DFT results

beta-CrPO4 in Cmcm was studied in LDA (remark: not the ground state), where its largest spin moment on one atom equals 2.350 μB. Measurements on CrPO4 (Cmcm) find an ordered moment of 2.5 μB (β, CrVO4 type, for Cr, neutron diffraction). Nb2FeAlBa4O12 in Amm2 ([010] axis strained uniaxially by +1.5%) was studied in r2SCAN, where its largest spin moment on one atom equals 4.081 μB. PtCr7O12 in R-3 was studied in PBE+U, where its largest spin moment on one atom equals 3.100 μB. calcite-type manganese carbonate was studied in PBE, where its largest spin moment on one atom equals 4.495 μB. When it is measured, the ordered moment is 5 μB (calcite, for Mn). double perovskite barium nickel tungstate was studied in mBJ, where its largest spin moment on one atom equals 1.813 μB. When it is measured, the ordered moment is 2.3 μB (perovskite, for Ni, neutron diffraction). Within WC, a free-standing 2D crystal of chromium triiodide (CrI3) is found to have a largest spin moment on one atom of 2.780 μB. Within PBEsol, EuZn2Ge2 in P4/nmm (+3% biaxial strain in the (110) plane) is found to have a largest spin moment on one atom of 6.559 μB, an energy relative to the unstrained cell of 13.77 meV/atom and a mean in-plane stress, positive in tension of 3.770 GPa. Ba2AsVO6 in P4/mmm was studied in r2SCAN, where its largest spin moment on one atom equals 0.475 μB. Sn2Pd2Eu in P4/nmm (+0.75% (100) biaxial strain) was studied in PBEsol, where its largest spin moment on one atom equals 6.520 μB, its energy relative to the unstrained cell equals 0.858 meV/atom and its mean in-plane stress, positive in tension equals 0.829 GPa. lacunar spinel GaMo4Se8 was studied in HSE06, where its largest spin moment on one atom equals 0.195 μB. CoRb3F5 in P4/mbm was studied in PBE+U, where its largest spin moment on one atom equals 2.730 μB. NaFeS2 in P41212 was studied in PBEsol, where its largest spin moment on one atom equals 2.750 μB. NiNb4Si3 in I4/mcm was studied in PBE, where its largest spin moment on one atom equals 0.030 μB. Within PBEsol, MnZnS2 in Cm is found to have a largest spin moment on one atom of 3.991 μB. Fe4Co3 in R3 (at 10 GPa) was studied in PBE, where its largest spin moment on one atom equals 2.435 μB. Gd2OSe2 in Pnma was studied in LDA, where its largest spin moment on one atom equals 6.867 μB. Within WC, MnMgTe2 in P-3m1 (remark: not the ground state) is found to have a largest spin moment on one atom of 4.077 μB. Within r2SCAN, WNiSrBaO6 in F-43m ([001] axis strained uniaxially by -1.6%) is found to have a largest spin moment on one atom of 1.694 μB, an energy relative to the unstrained cell of 2.055 meV/atom and a uniaxial stress, positive in tension of -3.155 GPa. NiFeO2 in C2/m was studied in r2SCAN, where its largest spin moment on one atom equals 3.491 μB. neodymium tantalate (NdTaO4) in P2/c (biaxially strained by +2% in the (010) plane, cell otherwise fixed) was studied in PBEsol, where its largest spin moment on one atom equals 2.820 μB and its mean in-plane stress, positive in tension equals 7.545 GPa. Within RPBE, SrMnO3 in P63/mmc (spins ferromagnetic) is found to have a largest spin moment on one atom of 2.732 μB. Experiment gives SrMnO3 (Pm-3m) an ordered moment of 2.6 μB (for Mn, 77 K, neutron diffraction). Within r2SCAN, MnTiSr2O6 in P4/mmm (remark: not the ground state) is found to have a largest spin moment on one atom of 2.519 μB. TiRuFe2O6 in R3 was studied in PBEsol, where its largest spin moment on one atom equals 3.614 μB. Within PBE+U, CrLi2Na6O6 in R-3 is found to have a largest spin moment on one atom of 2.210 μB. Within PBE+U, PbGd2Ge2 in P4/mbm is found to have a largest spin moment on one atom of 6.960 μB. PdMnAs2O7 in C2/c was studied in PBE+U, where its largest spin moment on one atom equals 4.630 μB. Within PBE, beta-manganese pyrovanadate is found to have a largest spin moment on one atom of 4.234 μB. When Mn2V2O7 (alpha, triclinic, P-1) is measured, the ordered moment is 5.19 μB (single crystal, for Mn, 4 K, single-crystal neutron diffraction refinement). Within PBE, Cr2Mo4B in Fd-3m is found to have a largest spin moment on one atom of 0.000 μB. Within PBE, Co6MgGe6 in P6/mmm is found to have a largest spin moment on one atom of 0.000 μB. Cs2V2O5F2 in C2/c was studied in r2SCAN, where its largest spin moment on one atom equals 0.000 μB. Within r2SCAN, V7PbO12 in C2/m is found to have a largest spin moment on one atom of 1.890 μB. FeMn2K5O6 in I-42d was studied in r2SCAN, where its largest spin moment on one atom equals 4.230 μB.